DFT results

MnCo3 in P4/mmm by MEAM (force field) -> lowest optical phonon frequency at Γ (imaginary shown as negative) 190.0 cm-1
ordered AgTa0.5Nb0.5O3 in #5 by revPBE (remark: doubtful: it includes the strain energy of another functional's geometry) -> heat of formation -1.84 eV/atom
Ga3AlSc2N6 in #8, at 1.5 GPa by DFT-PBE -> volume 10.5 Å³ per atom
ZrSi2O6 in #21 by DFT-PBE -> heat of formation -2.87 eV/atom
BaSrZr2O6 in Amm2, -1% biaxial strain in the (001) plane by DFT-PBEsol -> unit-cell parameter a 8.234 Å, b 5.825 Å, unit-cell parameter c 5.945 Å, volumetric mass density 5.864 g cm⁻³, mean nearest-neighbor separation 2.199 Å, minimum distance from Zr to its nearest neighbors 2.039 Å
SnO2 in #152 by r2SCAN+D3(BJ) -> volume 15.9 Å³ per atom [measured: SnO2 (P42/mnm): volume 11.91 Å³/atom (diffraction)]
ordered Cd0.2Zn0.8S0.8Te0.1Se0.1 in #6, +1.5% strain applied along the [100] axis by PET-OMat-S (machine-learned potential) -> E(ε) − E(0) 1.126 meV atom⁻¹, axial stress under uniaxial loading (tensile positive) 1.063 GPa
In3Se2S in #8 by HSE06@PBE -> calculated direct band gap 1.060 eV
InTe in P63/mmc, -3.6% biaxial strain in the (0001) plane by PET-MAD-S 1.6+D3(BJ) (machine-learned potential) -> E(ε) − E(0) 21.42 meV atom⁻¹, mean biaxial stress (tension positive) -2.858 GPa
SnCa in #63 by SCAN -> near-Fermi-level density of states (DOS, window half-width ≈ 0.2 eV) 0.447 states/eV per atom
ordered CoGe0.5Si0.5 in #123, at 8 GPa by DFT (LDA) -> magnetic moment per atom 0.17 μB/atom
h-BN in #194, +1% strain applied along the [0001] axis by rev-vdW-DF2 (remark: doubtful) -> harmonic mean of the directional hole effective masses 0.987 m_0
ordered GeS0.25Se0.75 in #6, -0.5% strain applied along the [001] axis by GLLB-SC (remark: doubtful) -> harmonic mean of the directional hole effective masses 0.528 m_0
TeMoO6, 2D sheet by DFT-PBEsol (remark: doubtful) -> ionization potential 7.98 eV
Ti2ZrBa3O9 in #99, biaxially strained by -1.2% in the (001) plane by CHGNet 0.3.0 (machine-learned potential) -> E(ε) − E(0) 1.877 meV atom⁻¹, mean biaxial stress (tension positive) -1.756 GPa
PbSi4C3Ge2 in #160, at 4 GPa by DFT (LDA) -> calculated energy band gap 0.00 eV
Mn2Tl3Na11O9 in #143 by PBE+U -> highest spin moment of any atom 4.500 Bohr magnetons
VOCl in #59 by rVV10 -> volume 16.4 Å³ per atom [measured: volume 16.44 Å³/atom (diffraction)]
Pd2SeTe in P-6m2, +2% biaxial strain in the (0001) plane by DFT-PBE -> out-of-plane strain ε_⊥ for the (0001) orientation -1.934 %
Ga3B3N4Sb2 in #156 by rSCAN -> calculated energy band gap 0.00 eV
SnZrPb2O6 in #38, biaxially strained by +1% in the (001) plane by MACE-MPA-0 (machine-learned potential) -> volume 14.9 Å³ per atom
In3B4N7 in #8, at 2 GPa by LAK -> calculated energy band gap 2.49 eV
MnCu in R-3m by DFT (r2SCAN) (remark: doubtful) -> near-Fermi-level density of states (DOS, window half-width ≈ 0.2 eV) 1.018 states/eV per atom, average v_F 3.604 10⁵ m/s
SnMo6S8 in #148, biaxially strained by +1.6% in the (10-10) plane by DFT-PBEsol (remark: doubtful) -> near-Fermi-level density of states (DOS, window half-width ≈ 0.4 eV) 0.466 states/eV per atom